Calculated properties

ScSbS3 [P21/m], (001) surface
functional: r²SCAN+rVV10
E$_{vac}$ − E$_{VBM}$: 5.8 eV

FeSi-type RuSi [P2$_{1}$3, no. 198], temperature: 300, grain: 50, mass of: Si, mass: 72.6
functional: Boltzmann equation in r²SCAN, with Si's mass set to 72.6
mean LTC at 300 K and 50 nm grain size from BTE calculations with the r2SCAN meta-GGA after changing one element's atomic mass: 6.19 W/(m·K)

Ca$_{2}$Cu$_{7}$ [R-3m, no. 166]
functional: r2SCAN meta-GGA
middle principal plasma frequency normalised by the highest: 0.76
flat-surface absorptance averaged over the solar spectrum: 26 %
visible light transmission (VLT) at 200 nm film thickness: 0.00 %
negative of the ratio of the real to the imaginary part of the permittivity at 555 nm: 0.86
power reflection coefficient at 555 nm: 63 %
polarization contrast in reflectance at 555 nm: 6 points

RhBe [Pm-3m]
functional: DFT (PBEsol)
B$_{0}$: 229 GPa

ilmenite-type ZnSnO$_{3}$ [R-3, no. 148], temperature: 300, mass of: Zn, mass: 45.0
functional: Boltzmann equation in the hybrid HSE06, with Zn's mass set to 45
proportion of lattice thermal conductivity due to interband phonon tunnelling at 300 K (Boltzmann transport, HSE06, modified mass for one element): 5.47 %
Γ$_{4ph}$/Γ$_{total}$ of heat-carrying modes (300 K, BTE, HSE06, modified mass for one element): 12.8 %
phonon mean free path at 50% cumulative lattice thermal conductivity at 300 K (BTE, HSE06, one element's mass changed): 41.1 nm
lattice thermal conductivity along the a axis at 300 K from the Boltzmann transport equation using HSE06, with the mass of one element altered: 7.71 W/(m·K)
lattice thermal conductivity along the b axis at 300 K from the Boltzmann transport equation in HSE06 with the atomic mass of one element changed: 7.71 W/(m·K)
κ$_{ph}$ parallel to c at 300 K from the Peierls–Boltzmann equation at the HSE06 level, with one element assigned a different mass: 5.47 W/(m·K)

TeSe$_{4}$I [C2/m, no. 12]
functional: vdW-DF-cx
volume: 27 Å3/atom

Nb7B4C4 [Immm]
functional: r2SCAN meta-GGA
ħω_p (r²SCAN): 3.83 eV
r2SCAN square-wire resistivity ρ (w = 8 nm, T = 300 K): 37.4 μΩ cm
electrical resistivity due to phonon scattering at 77 K, calculated with Ziman's formula and the r2SCAN functional: 2.92 μΩ cm
τ$_{Drude}$ (300 K, r2SCAN): 12.0 fs
phonon-limited temperature coefficient of resistivity α (r2SCAN, 300 K): 0.421 % per K
resistivity anisotropy ρ$_{max}$/ρ$_{min}$ (r2SCAN): 3.24

ZnGa$_{2}$GeN$_{4}$ [I-42m, no. 121], (110) surface
functional: r²SCAN+rVV10
surface energy per unit area: 2.2 J/m²

Sb2S3 [R-3m]
functional: HSE06+D3
volume: 23 Å3/atom
experiment: Sb2S3 (Pnma): volume = 24.38 Å³/atom (293 K, diffraction)

Mg$_{2}$Nb$_{2}$O$_{7}$ [C2/m, no. 12]
functional: r2SCAN meta-GGA
shear modulus μ: 28 GPa
elastic modulus: 77 GPa

Pt4Au5 [I4/mmm]
functional: vdW-DF-cx
net spin moment: 0.0 μ_B/atom

Ag$_{7}$Cd [Fm-3m, no. 225]
functional: a learned potential, in random cells that it relaxed and DFT didn't
chemical ordering energy from an ML potential on its own optimized structures, without DFT reoptimization: 5 meV/atom

TlHfSe$_{2}$ [R-3m, no. 166]
functional: r²SCAN+rVV10
mass density: 8.64 g/cc
cohesive energy E$_{c}$: 4.74 eV atom⁻¹
DOS at E$_{F}$: 0.51 per eV per atom

Bi2Al4O9 [Pbam], (001) surface
functional: r²SCAN+rVV10
surface energy per unit area: 1.1 J/m²

ThMn$_{2}$Si$_{2}$ [I4/mmm, no. 139]
functional: r2SCAN meta-GGA
B$_{0}$: 106 GPa

Mn2Rh [Cmcm], (131) surface
functional: r2SCAN meta-GGA
surface energy per unit area: 1.9 J/m²

SrIn$_{2}$P$_{2}$ [P6$_{3}$/mmc, no. 194]
functional: r2SCAN meta-GGA
ε$_{∞}$ (r2SCAN): 10.02

TiWB$_{2}$ [Amm2, no. 38]
functional: r2SCAN meta-GGA
shear modulus μ: 240 GPa
elastic modulus: 565 GPa

LiHfSe$_{2}$ [P-3m1, no. 164]
functional: G₀W₀@r²SCAN
G0W0 band narrowing at the Fermi level (r2SCAN starting point): 2 %
occupied band width W$_{occ}$ (G0W0 starting from r²SCAN): 1.09 eV
Fermi-level renormalisation factor Z from single-shot GW on r²SCAN: 0.666

Zn8Te7S [F-43m], wavelength: 589
functional: HSE06 with independent particles, at long wavelengths
n(0) (HSE06, IPA): 2.61
static-limit birefringence Δn(0) at the HSE06 independent-particle level: 0.000

Mg$_{4}$ZnO$_{5}$ [C2/m, no. 12]
functional: harmonic phonons in HSE06 (as a correction to r²SCAN's)
one-dimensional root-mean-square displacement of oxygen at 298 K (HSE06): 0.065 Å
O-projected mean phonon frequency ⟨ω⟩ from HSE06: 435 cm⁻¹

Zr$_{3}$GeO$_{8}$ [I-42m, no. 121]
functional: HSE06 hybrid DFT
calculated E$_{g}$^dir: 5.95 eV
bandgap calculated with spin–orbit coupling (SOC): 5.73 eV

Bi$_{5}$Ga$_{2}$O$_{12}$ [C2/m, no. 12]
functional: r2SCAN meta-GGA
width of the hyperbolic energy window: 0.00 eV
C* (CIE L*C*h): 12
CIELAB L*: 55
CIELAB red–green component: -3
b* component in CIE L*a*b* color space: 11
minimum plasma frequency over polarization directions: 0.57 eV

Ti$_{3}$PbC [Pm-3m, no. 221]
functional: DFT-LDA
shear modulus μ: 58 GPa
elastic modulus: 156 GPa